{"compound": "MgVO3", "space_group": "Pnma", "method": "r2SCAN+U", "cell volume per atom [Å^3/atom]": 9.5, "lab value": "MgVO3 (Cmmm): volume = 13.88 Å³/atom (diffraction)"}
{"compound": "BVO", "space_group": "Pnc2", "method": "DFT (r2SCAN)", "cell volume per atom [Å^3/atom]": 12.9, "lab value": "BiVO4 (Pbcn): volume = 13.51 Å³/atom (diffraction)"}
{"compound": "NbAl5", "space_group": "R-3c", "method": "DFT (r2SCAN)", "cell volume per atom [Å^3/atom]": 16.1}
{"compound": "Ni2BeAl", "space_group": "Fm-3m", "method": "DFT (r2SCAN)", "cell volume per atom [Å^3/atom]": 10.3}
{"compound": "TiGaAl2", "space_group": "I4/mmm", "method": "DFT (r2SCAN)", "cell volume per atom [Å^3/atom]": 15.6}
{"compound": "columbite-type cadmium metavanadate", "method": "r2SCAN+U", "cell volume per atom [Å^3/atom]": 11.1, "lab value": "CdV2O6 (C2/m): volume = 12.01 Å³/atom (diffraction)"}
{"compound": "Be6PdPtTe8", "space_group": "Pmm2", "method": "r2SCAN+rVV10", "cell volume per atom [Å^3/atom]": 23.4}
{"compound": "indium monosulfide", "space_group": "Cmce", "method": "r2SCAN+rVV10", "cell volume per atom [Å^3/atom]": 22.5, "lab value": "InS (Pnnm): volume = 23.29 Å³/atom (diffraction)"}
{"compound": "Ti6CuCd", "space_group": "Pm-3", "method": "DFT (r2SCAN)", "cell volume per atom [Å^3/atom]": 16.6}
{"compound": "Hf6Co2O", "space_group": "C2/m", "method": "DFT (r2SCAN)", "cell volume per atom [Å^3/atom]": 17.2}
{"compound": "arsenic pentaselenide", "space_group": "Ama2", "method": "r2SCAN+rVV10", "cell volume per atom [Å^3/atom]": 29.3}
{"compound": "BeSiS3", "space_group": "I-42d", "method": "DFT (r2SCAN)", "cell volume per atom [Å^3/atom]": 18.1}
{"compound": "ordered PbSn0.5Ge0.5S2", "space_group": "R3m", "method": "DFT (r2SCAN)", "cell volume per atom [Å^3/atom]": 24.8}
{"compound": "Li2NbVS4", "space_group": "Pmma", "method": "r2SCAN+rVV10", "cell volume per atom [Å^3/atom]": 15.2}
{"compound": "FeCoBeAl", "space_group": "P4mm", "method": "DFT (r2SCAN)", "cell volume per atom [Å^3/atom]": 10.6}
{"compound": "half-Heusler LuPtBi", "method": "r2SCAN+rVV10", "cell volume per atom [Å^3/atom]": 23.9}
{"compound": "ScHf3N4", "space_group": "Pm-3m", "method": "DFT (r2SCAN)", "cell volume per atom [Å^3/atom]": 11.5}
{"compound": "BaSi(PO4)2", "space_group": "C2/m", "method": "DFT (r2SCAN)", "cell volume per atom [Å^3/atom]": 12.5}
{"compound": "In5S7", "space_group": "C2/m", "method": "DFT (r2SCAN)", "cell volume per atom [Å^3/atom]": 22.9}
{"compound": "NiPd4In5", "space_group": "P4/mmm", "method": "DFT (r2SCAN)", "cell volume per atom [Å^3/atom]": 17.0}
{"compound": "Ti2MoGeC", "space_group": "Cmcm", "method": "DFT (PBEsol)", "cell volume per atom [Å^3/atom]": 13.3}
{"compound": "Mg4ScO5", "space_group": "R-3m", "method": "DFT (r2SCAN)", "cell volume per atom [Å^3/atom]": 9.7}
{"compound": "sphene (calcium titanium silicate)", "space_group": "C2/c", "method": "hybrid DFT (HSE06)", "cell volume per atom [Å^3/atom]": 11.5, "lab value": "volume = 11.49 Å³/atom (diffraction)"}
{"compound": "tantalum monoxide", "space_group": "Pm-3m", "method": "DFT (r2SCAN)", "cell volume per atom [Å^3/atom]": 12.4, "lab value": "TaO (Fm-3m): volume = 10.50 Å³/atom (diffraction)"}
{"compound": "LiYMgF6", "space_group": "P312", "method": "DFT (r2SCAN)", "cell volume per atom [Å^3/atom]": 12.0}
{"compound": "SrAl4", "space_group": "I4/mmm", "method": "DFT (r2SCAN)", "cell volume per atom [Å^3/atom]": 22.2}
{"compound": "cation-ordered wurtzite Zn3WN4", "method": "hybrid DFT (HSE06)", "cell volume per atom [Å^3/atom]": 12.3}
{"compound": "Ta2W2O11", "space_group": "C2/m", "method": "r2SCAN+U", "cell volume per atom [Å^3/atom]": 13.8}
{"compound": "Na3LaTa4O12", "space_group": "Im-3", "method": "DFT (PBEsol)", "cell volume per atom [Å^3/atom]": 12.1}
{"compound": "WSi4As2P4", "space_group": "P2_1/m", "method": "rev-vdW-DF2", "cell volume per atom [Å^3/atom]": 20.1}
{"compound": "MgZr4N6", "space_group": "C2/m", "method": "DFT (PBEsol)", "cell volume per atom [Å^3/atom]": 12.6}
{"compound": "Li5Cr2V5O12", "space_group": "P1", "method": "r2SCAN+U", "cell volume per atom [Å^3/atom]": 8.9}